{"formula": "RbTeS2", "sg": "P1", "xc": "HSE06", "conduction-band effective mass [mₑ]": 0.88}
{"formula": "bismuth tellurochloride", "sg": "P6_3mc", "xc": "r2SCAN+D3(BJ)", "conduction-band effective mass [mₑ]": 0.22, "experimental value": "BiTeCl (P63mc): electron mass = 0.191 m_e (doped, in the basal plane, Shubnikov-de Haas oscillations)"}
{"formula": "calcium tin oxide (Ca6Sn2O)", "sg": "P-3m1", "xc": "HISS", "conduction-band effective mass [mₑ]": 0.22}
{"formula": "AgInP2Se6", "sg": "P-31c", "case": "2D slab, 2 layers", "xc": "HISS", "conduction-band effective mass [mₑ]": 0.22}
{"formula": "barium calcium lead selenide (Ba2CaPbSe4)", "sg": "P2/m", "xc": "HSE06", "remark": "doubtful", "conduction-band effective mass [mₑ]": 0.44}
{"formula": "silver zinc thallium sulfide (AgZn2TlS4)", "sg": "I-42m", "xc": "HSE06", "conduction-band effective mass [mₑ]": 0.16}
{"formula": "Ga2VPO8", "sg": "P-4", "xc": "HSE06", "conduction-band effective mass [mₑ]": 2.98}
{"formula": "Ag4Ga4Se7S", "sg": "P1", "xc": "r²SCAN", "conduction-band effective mass [mₑ]": 0.11}